ZrPCl (P3m1), (0001)-plane biaxial strain: -1.2%
functional: PBE+D3(BJ)
softest optical mode frequency at q = 0 (negative if unstable): 136.0 cm^-1

hexagonal-diamond Ge
functional: DFT-PBE
remark: without LO-TO splitting
highest phonon wavenumber at q = 0 (without LO–TO splitting): 273 cm^-1
observed: highest zone-centre phonon = 299 cm⁻¹ (4-layer polytype, powder, Raman)

TaAlB4 (Pmmm)
functional: DFT-PBE
softest optical mode frequency at q = 0 (negative if unstable): 161.8 cm^-1

ordered Ba0.75Sr0.25Si2 (Cmmm), (001)-plane biaxial strain: -1.6%
functional: DFT-PBEsol
average volume per atom: 23.7 Å³/atom

NbMo3Se8 (P-6m2)
functional: rev-vdW-DF2
DOS within ~0.4 eV of E_F: 0.223 states/eV per atom

ordered Ga1.5Al0.5O3 (Cm)
functional: DFT-PBEsol
CBM effective mass: 0.27 m_e

NiCuSe2S2 (P2/m)
functional: PW91
DOS within ~0.2 eV of E_F: 0.548 states/eV per atom

ordered Ba0.5Sr0.5Zr0.5Ti0.5O3 (Pmmm)
functional: rVV10+U
average volume per atom: 13.8 Å³/atom

ordered Ba0.5Sr0.5TiO3 (Pmm2)
functional: r2SCAN+rVV10
average volume per atom: 12.3 Å³/atom

ordered Hf0.25Zr0.5Ti0.25S2 (P-4m2)
functional: DFT-r2SCAN
calculated E_g (direct): 0.585 eV

GeSi5C6 (P3m1)
functional: HSE06@PBE
calculated bandgap: 2.68 eV

EuNi2Ge2 (I4/mmm), -1.5% uniaxial strain along [110]
functional: DFT-PBE
magnetization M: 1.38 Bohr magnetons per atom